{"formula": "3R-tantalum(IV) selenide", "sg": "R3m, No. 160", "case": "external pressure of 6 GPa", "xc": "HSE06+D3(BJ)", "theoretical band gap [eV]": 0.0, "measured": "TaSe2 (R3m) at ambient pressure: band gap 0 eV (a metal, no gap)"}
{"formula": "Ta₄InGa", "sg": "C2/m, No. 12", "xc": "r²SCAN", "theoretical band gap [eV]": 0.0}
{"formula": "La₂AuZnSi₂", "sg": "P6̄m2, No. 187", "xc": "r²SCAN", "theoretical band gap [eV]": 0.0}
{"formula": "NiAg3InBi", "sg": "P3m1", "xc": "vdW-DF2", "theoretical band gap [eV]": 0.0}